Simulation summary

HSE06 hybrid DFT run on LaTlTe2 in R-3m, #166 finished: calculated minimum direct band gap = 2.18 eV, bandgap calculated with spin–orbit coupling (SOC) = 1.23 eV
r2SCAN meta-GGA run on Rh4BaSi3 in P4/mmm, #123 finished: modulus of rigidity (G) = 56 GPa, Young's modulus E = 139 GPa
r2SCAN meta-GGA run on YScIr2 in Fm-3m finished: volumetric mass density = 11.77 g/cm³, energy above the lowest-energy combination of other phases = 61 meV/atom, atomization energy per atom = 6.53 eV per atom, total DOS at the Fermi energy = 0.32 per eV per atom
r2SCAN meta-GGA run on (010) monoclinic Ga2S3 surface finished: surface energy σ = 0.45 J m⁻²
r2SCAN+rVV10 run on NaSbTe2 in C2/c, #15 finished: formation energy from the elements = -0.53 eV per atom
r2SCAN meta-GGA run on (01-11) Zr2NaS3 surface in P-3m1, #164 finished: surface energy σ = 0.66 J m⁻²
HSE06 hybrid DFT run on Zn5Te4S in Imm2, #44 finished: calculated minimum direct band gap = 2.00 eV, bandgap calculated with spin–orbit coupling (SOC) = 1.80 eV
r2SCAN+rVV10 run on SnGaIn2HgP5 in C2, #5 finished: calculated minimum direct band gap = 0.83 eV
DFT (PBEsol) run on Os2W3SiC in Fd-3m, #227 finished: calculated Eg = 0.00 eV
DFT (PBEsol) run on Li2B3C3 in P6_3/mcm, #193 finished: modulus of rigidity (G) = 79 GPa, Young's modulus E = 198 GPa
r2SCAN meta-GGA run on ReRbO4 in Pbcn, #60 finished: net spin moment = 0.00 μ_B/atom
r2SCAN meta-GGA run on KTe4 in P2_1/c, #14 finished: K0 = 14 GPa
DD-r2SCANH with spin-orbit coupling run on LiCa3YMg3SeS7 in Cm finished: difference between the lowest direct and fundamental band gaps (E_dir − Eg) in DD-r2SCANH = 0.00 eV
r2SCAN meta-GGA run on Ir2Nd in Fd-3m, #227 finished: mean atomic volume = 18.6 Å³/atom [observed: volume 18.33 Å³/atom (diffraction)]
HSE06 hybrid DFT run on AlCdMgSi2N5 in I-42d, #122 finished: calculated minimum direct band gap = 4.36 eV, bandgap calculated with spin–orbit coupling (SOC) = 3.93 eV, volumetric mass density = 4.40 g/cm³, energy above the lowest-energy combination of other phases = 91 meV/atom
r2SCAN+U run on Co2Fe3B5O15 in C2/c, #15 finished: largest local moment = 4.05 μB, magnetisation μ0M = 0.00 T, energy of the lowest non-ferromagnetic order relative to the ferromagnetic state = -107 meV per magnetic atom
r2SCAN meta-GGA run on Zn3SeS2 in Imm2, #44 finished: mean atomic volume = 20.6 Å³/atom
vdW-DF-cx run on ZnAuNi in P4mm, #99 finished: mean atomic volume = 13.5 Å³/atom
r2SCAN+rVV10 run on HfPb2O6 in P4_2/mnm, #136 finished: modulus of rigidity (G) = 71 GPa, Young's modulus E = 188 GPa
r2SCAN+rVV10 run on KAlSi in P4/nmm finished: net spin moment = 0.00 μ_B/atom
HSE06 hybrid DFT run on SnAg4Ge3P4H12I8Br4 in P1, #1 finished: calculated Eg = 2.42 eV
r2SCAN meta-GGA run on PdNi in Fd-3m, #227 finished: largest local moment = 0.92 μB, magnetisation μ0M = 0.46 T, unsigned degree of spin polarisation at EF = 71 %, energy of the lowest non-ferromagnetic order relative to the ferromagnetic state = 69 meV per magnetic atom
r2SCAN meta-GGA run on SnK3Cl5 in P2_1/c, #14 finished: mean atomic volume = 29.8 Å³/atom
the study of a defect (r2SCAN+rVV10, against HSE06's band edges) run on CdHgMg2Se4 in I-42m, #121, point defect H_i finished: defect formation energy (DFE) with EF at the center of the band gap, under defect-favoring growth conditions = 1.23 eV